Q: What does HSE06 give for the (110) surface plane of MnRuNiGa intermetallic (space group F-43m) (4.1 Å thick film) (remark: doubtful)?
A: The spin polarisation near the Fermi level is 14.07 %.

Task: estimate the PBEsol result for HfTiAu10Zn8 intermetallic (space group I4/mmm).
Answer: spin polarisation near the Fermi level 4.56 %

Task: estimate the r2SCAN result for iron at the aluminum position (Fe_Al) in gamma-AlTi (space group P4/mmm) (12.5% Fe-doped).
Answer: spin polarisation near the Fermi level -7.88 %, net magnetic moment of the simulation cell (spin only) 5.1 Bohr magnetons and highest spin magnetic moment among all atomic sites 2.462 Bohr magnetons

Q: What does optPBE-vdW give for the ordered CoIn0.2Al0.8 (101) surface (space group P4/mmm) (11.1 Å thick film) (remark: doubtful)?
A: The spin polarisation near the Fermi level is -20.27 %.

Q: What does PBEsol give for Sc12CuIn3 (space group P4/mmm) (remark: doubtful: the average over energy may be far from the value at the Fermi level itself, and can even change the other way)?
A: The spin polarisation near the Fermi level is 17.25 %.

Q: What does N12 give for a neutral copper-on-aluminum antisite (Cu_Al) in Al2CuO4 spinel (28-atom host supercell)?
A: The spin polarisation near the Fermi level is -39.20 %, the net magnetic moment of the simulation cell (spin only) is 2.135 Bohr magnetons and the highest spin magnetic moment among all atomic sites is 0.504 Bohr magnetons.

Q: What does r2SCAN give for In substituting for Ni in NiO (space group Fm-3m) (1 in 16) (remark: not the ground state; doubtful)?
A: The spin polarisation near the Fermi level is -99.83 %.

Task: estimate the PBEsol result for UPtGa5 (space group P4/mmm) (remark: not the ground state; doubtful).
Answer: spin polarisation near the Fermi level 38.35 % and highest spin magnetic moment among all atomic sites 0.806 Bohr magnetons
Experiment gives it an ordered moment of 0.25 μB (for U).

Task: estimate the PBEsol result for the (110) surface of MnPd2In (space group Fm-3m) (8.9 Å film) (remark: doubtful).
Answer: spin polarisation near the Fermi level -20.36 %

Q: What does r2SCAN give for a neutral cobalt-on-zirconium antisite (Co_Zr) in Zr2Co2Au intermetallic (space group P4/mbm) (30-atom host supercell)?
A: The spin polarisation near the Fermi level is -7.18 % and the highest spin magnetic moment among all atomic sites is 1.954 Bohr magnetons.

Q: What does PBEsol give for the (010) surface plane of CoCuInBi intermetallic (space group Pmc2_1) (5.5 Å thick film) (remark: doubtful)?
A: The spin polarisation near the Fermi level is -37.59 %.

Task: estimate the PBEsol result for the (001) surface plane of manganese gallium germanide MnGaGe (space group I4/mmm) (11.5 Å thick film) (remark: doubtful).
Answer: spin polarisation near the Fermi level -28.12 %

Task: estimate the r2SCAN result for Cr substituting for V in Ta2VSi2 (space group P4/mbm) (1 in 6) (remark: doubtful).
Answer: spin polarisation near the Fermi level 21.38 % and highest spin magnetic moment among all atomic sites 2.869 Bohr magnetons

Task: estimate the r2SCAN result for cubic BaFeO3 (space group Pm-3m) (remark: doubtful).
Answer: spin polarisation near the Fermi level 36.80 %

Q: What does r2SCAN give for the (110) surface plane of Pd3Ni2 intermetallic (space group C2/c) (8.2 Å thick film)?
A: The spin polarisation near the Fermi level is -65.43 % and the highest spin magnetic moment among all atomic sites is 1.209 Bohr magnetons.

Task: estimate the PBEsol result for cobalt at the platinum position (Co_Pt) (site 2 of 3) in FePt5 intermetallic (space group C2/m) (sublattice concentration 1/40) (remark: doubtful: the cells may be in different spin or electronic states, so their differences needn't come from the stated change).
Answer: spin polarisation near the Fermi level -3.43 % and net magnetic moment of the simulation cell (spin only) 2.989 Bohr magnetons

Task: estimate the PBEsol result for the (010) surface plane of Fe2CoNi3 intermetallic (space group Cmmm) (5.2 Å thick film) (remark: doubtful).
Answer: spin polarisation near the Fermi level -62.78 %

Q: What does HSE06 give for the (010) surface plane of potassium ruthenium lead oxide KRuPb2O6 (space group P2_1/c) (9.4 Å thick film) (remark: doubtful)?
A: The spin polarisation near the Fermi level is 68.70 %.

Q: What does r2SCAN+D3(BJ) give for a sheet of SnTaVS6 (space group Cm) (2 layers)?
A: The spin polarisation near the Fermi level is 90.78 % and the highest spin magnetic moment among all atomic sites is 1.674 Bohr magnetons.

Task: estimate the PBEsol result for copper at the ruthenium position (Cu_Ru) in barium calcium ruthenium oxide Ba3CaRu2O9 (space group P-3m1) (25% Cu-doped).
Answer: spin polarisation near the Fermi level 32.27 %

Task: estimate the HSE06 result for the (110) surface plane of MnCo4Ga5 intermetallic (space group P4/mmm) (5.9 Å thick film) (remark: doubtful).
Answer: spin polarisation near the Fermi level 7.26 %

Q: What does r2SCAN give for manganese at the titanium position (Mn_Ti) (site 1 of 2) in AlPdPt2Ti3Zn2 (space group Amm2) (16.7% Mn-doped)?
A: The spin polarisation near the Fermi level is 3.10 %, the net magnetic moment of the simulation cell (spin only) is 1.926 Bohr magnetons and the highest spin magnetic moment among all atomic sites is 4.094 Bohr magnetons.

Q: What does r2SCAN give for barium at the cesium position (Ba_Cs) in Br2Cl4Cs2V (space group I4/mmm) (sublattice concentration 1/8)?
A: The spin polarisation near the Fermi level is 99.94 %, the net magnetic moment of the simulation cell (spin only) is 5 Bohr magnetons and the highest spin magnetic moment among all atomic sites is 1.242 Bohr magnetons.

Q: What does r2SCAN give for manganese at the tantalum position (Mn_Ta) (site 1 of 2) in 6R-S2Ta (sublattice concentration 1/8) (remark: doubtful)?
A: The spin polarisation near the Fermi level is 0.86 % and the net magnetic moment of the simulation cell (spin only) is 5.852 Bohr magnetons.

Q: What does PBEsol give for a neutral uranium-on-nickel antisite (U_Ni) (site 2 of 2) in C14 Laves phase Ni2U (36-atom host supercell)?
A: The spin polarisation near the Fermi level is 17.24 %.

Task: estimate the HSE06 result for the (11-20) surface plane of vanadium tin oxide VSnO2 (space group R-3m) (7.6 Å thick film) (remark: doubtful).
Answer: spin polarisation near the Fermi level 58.13 %

Q: What does HSE06 give for the (100) surface plane of FeCu8 intermetallic (space group I4/mmm) (7.6 Å thick film) (remark: not the ground state; doubtful)?
A: The spin polarisation near the Fermi level is -0.89 %.

Task: estimate the LDA+U result for a neutral indium self-interstitial (In_i) in indium cobalt fluoride InCoF6 (space group R-3) (32-atom host supercell).
Answer: spin polarisation near the Fermi level -100 %, net magnetic moment of the simulation cell (spin only) 13 Bohr magnetons and highest spin magnetic moment among all atomic sites 2.992 Bohr magnetons

Q: What does PBEsol give for platinum at the cobalt position (Pt_Co) (8-fold site) in Sc3TaCo4 intermetallic (space group P4/mmm) (sublattice concentration 1/16)?
A: The spin polarisation near the Fermi level is 5.94 %.

Task: estimate the PBEsol+U result for a neutral As interstitial in ZnMnAsO (space group P4mm) (32-atom cell).
Answer: spin polarisation near the Fermi level 13.41 %, net magnetic moment of the simulation cell (spin only) 1.084 Bohr magnetons and highest spin magnetic moment among all atomic sites 4.511 Bohr magnetons

Q: What does r2SCAN give for the (110) surface plane of Mg3Sc4Rh intermetallic (space group P4/mmm) (4.6 Å thick film) (remark: doubtful)?
A: The spin polarisation near the Fermi level is 1.16 %.

Q: What does HISS give for the (100) surface plane of calcium manganese iron silicide CaMnFeSi2 (space group I-4m2) (7.7 Å thick film) (remark: doubtful)?
A: The spin polarisation near the Fermi level is 39.90 %.